DFT results

r²SCAN predicts that Fe2Co2Ni3Au5 in Cm has a volume of 14.0 A^3/atom.
PET-MAD-S 1.6 (machine-learned potential) predicts that Ta3B4 in Immm has a volume of 10.3 A^3/atom. Experimentally, it has a volume of 10.30 Å³/atom (diffraction).
r²SCAN predicts that Cu3Au-type PtNi3 has a volume of 11.9 A^3/atom.
r²SCAN predicts that monoclinic Ni5 Pt4 in C2/m has a volume of 12.9 A^3/atom.
r²SCAN+SOC gives RbBiF6 in R-3 a volume of 16.7 A^3/atom. In experiments on it, the volume is 16.93 Å³/atom (diffraction).
SevenNet-l3i5 (machine-learned potential) gives tetragonal Hf1 N5 Nb4 in I4/m a volume of 11.2 A^3/atom.
r²SCAN gives tetragonal Al3 Ru1 in P42/mnm a volume of 17.2 A^3/atom.
HSE gives monoclinic Ga2 Hg1 Se2 Te2 in C2 a volume of 29.5 A^3/atom.
GGA-PBEsol gives rhombohedral Si3 Sn1 Ti6 Zr1 in R3m a volume of 16.3 A^3/atom.
PET-OMat-S (machine-learned potential) predicts that cubic Pd2 Si1 in Fm-3m has a volume of 15.6 A^3/atom. When Pd2 Si1 (P-62m) is measured, the volume is 13.94 Å³/atom (diffraction).
GGA-PBEsol predicts that orthorhombic Mg2 Pb3 Se3 Te2 in Imm2 has a volume of 27.4 A^3/atom.
r²SCAN predicts that CePt4In in F-43m has a volume of 18.4 A^3/atom.
MACE-MPA-0 (machine-learned potential) gives orthorhombic Pd3 Rb2 S4 in Fddd a volume of 26.2 A^3/atom.
MACE-MPA-0 (machine-learned potential) predicts that tetragonal Ba1 Cu2 P2 in I4/mmm has a volume of 19.7 A^3/atom.
Tersoff (force field) gives rhombohedral O2 Si1 in R32 a volume of 17.2 A^3/atom. As measured, O2 Si1 (P3221) has a volume of 12.56 Å³/atom (298 K, diffraction).
PET-OMat-S (machine-learned potential) gives SrPtZn in P63/mmc a volume of 24.3 A^3/atom.
GGA-PBEsol predicts that hexagonal As2 Ba1 Ca1 in P-6m2 has a volume of 30.5 A^3/atom.
HSE gives monoclinic Au2 Ca1 Cl2 O4 Sr3 in Pm a volume of 21.5 A^3/atom.
r²SCAN+D3(BJ) predicts that AgIn5 in Cmmm has a volume of 23.7 A^3/atom.
GGA-PBEsol predicts that D019 Ti3Sn has a volume of 17.3 A^3/atom.
PET-OMAD-S (machine-learned potential) gives tetragonal Mg1 N2 Zr1 in I41/amd a volume of 11.3 A^3/atom.
GGA-PBEsol gives CdGa2SnO6 in C2/c a volume of 13.8 A^3/atom.
r²SCAN+D3(BJ) gives 1T-PdSe2 in P-3m1 a volume of 19.7 A^3/atom. Experiment gives PdSe2 (Pbca) a volume of 21.20 Å³/atom (diffraction).
GGA-PBEsol gives tetragonal Ag6 Ge1 O8 S1 in I41/amd a volume of 13.6 A^3/atom. When Ag6 Ge1 O8 S1 (I41/amd) is measured, the volume is 14.42 Å³/atom (diffraction).
r²SCAN predicts that tetragonal B2 C1 Ni2 Yb1 in I4/mmm has a volume of 10.5 A^3/atom.
PET-MAD-S 1.6 (machine-learned potential) gives cubic Nb3 Sb1 in Pm-3n a volume of 18.5 A^3/atom. When it is measured, the volume is 18.19 Å³/atom (diffraction).
r²SCAN+rVV10 gives orthorhombic Co1 Ni1 Ti2 in Amm2 a volume of 13.1 A^3/atom.
PET-MAD-S 1.6 (machine-learned potential) predicts that tetragonal La1 Si1 Zn1 in I41md has a volume of 22.6 A^3/atom.
r²SCAN predicts that TiTaNi2AlSi3 in Pmm2 has a volume of 13.4 A^3/atom.
GGA-PBEsol gives orthorhombic Ca2 Hf1 O4 in Pbam a volume of 13.0 A^3/atom.
rev-vdW-DF2 gives orthorhombic Pb2 S1 Se1 Sn8 Te8 in Cmmm a volume of 32.9 A^3/atom.
MEAM (force field) gives monoclinic Co1 Fe6 Mn6 Ni2 in Cm a volume of 11.9 A^3/atom.